formula & space group & functional & remark & computed band gap [eV] & experiment \\
\hline
ZnNiF$_6$ & R-3, #148 & HSE06 & - & 3.69 & - \\
Cs2ZnSnTe4 & I-42m & HSE06 & - & 1.54 & - \\
Sc$_2$Zr$_3$N$_4$ & R-3m, #166 & r²SCAN & - & 0.00 & - \\
Ga2SbS4 & P4/nnc & G0W0 with spin-orbit coupling & - & 3.14 & - \\
Y$_3$GaS$_6$ & R3, #146 & TASK & - & 2.57 & Y3GaS6 (Cmc21): band gap = 2.88 eV (powder, optical absorption edge) \\
ordered Cd$_{0.5}$Zn$_{0.5}$Te$_{0.75}$Se$_{0.25}$ & C2, #5 & HSEsol & - & 1.69 & - \\
Sr$_5$Nb$_4$O$_{15}$ & P-3c1, #165 & r2SCAN+rVV10 & - & 3.42 & band gap = 4.04 eV (powder, diffuse reflectance onset) \\
berndtite (SnS$_2$) & P-3m1, #164 & DD-r2SCANH with spin-orbit coupling & - & 2.61 & band gap = 2.22 eV (CdI2 type, single crystal, 300 K, indirect, allowed transitions, optical absorption) \\
MgCd$_2$O$_3$ & Cmc2$_1$, #36 & HSEsol & - & 2.20 & - \\
CaCdZn2O4 & I-42m & r²SCAN & - & 1.55 & - \\
ordered Hg$_{0.75}$Cd$_{0.25}$Te & P-43m, #215 & HSEsol & - & 0.29 & - \\
Sr$_2$CaO$_3$ & P-3m1, #164 & HSE06 & - & 4.87 & - \\
Sr$_8$Sb$_4$OF$_2$ & I4/mmm, #139 & HSE06 & - & 1.55 & - \\
orthorhombic CaHfO3 & Pnma & HSE06 & - & 6.15 & - \\
Sr6CaHf(BO3)6 & R-3 & r2SCANh & - & 6.22 & - \\
MgMn$_6$Ge$_6$ & Cmmm, #65 & r²SCAN & - & 0.00 & - \\
Sr$_2$SbBr & R-3m, #166 & HSE06 & - & 1.61 & - \\
ZnCN$_2$ & I-42d, #122 & HSE06+D3 & - & 4.92 & band gap = 4.32 eV (indirect gap) \\
LiMg$_6$ & R-3, #148 & r²SCAN & - & 0.00 & - \\
Bi4CdTe7 & P-3m1 & HSE06+D3 & - & 0.58 & - \\
TmFeH$_4$ & Cmcm, #63 & HSE06 & 4f levels left out & 0.00 & - \\
ordered Sr$_{0.5}$Ca$_{1.5}$Si & P2$_1$/m, #11 & HSE06 & - & 0.78 & - \\
Ce1 Cr4 Mn3 O12 & Im-3, #204 & r2SCAN+U & - & 0.53 & - \\
AgScSe$_2$ & P3m1, #156 & HSE06 & - & 2.07 & - \\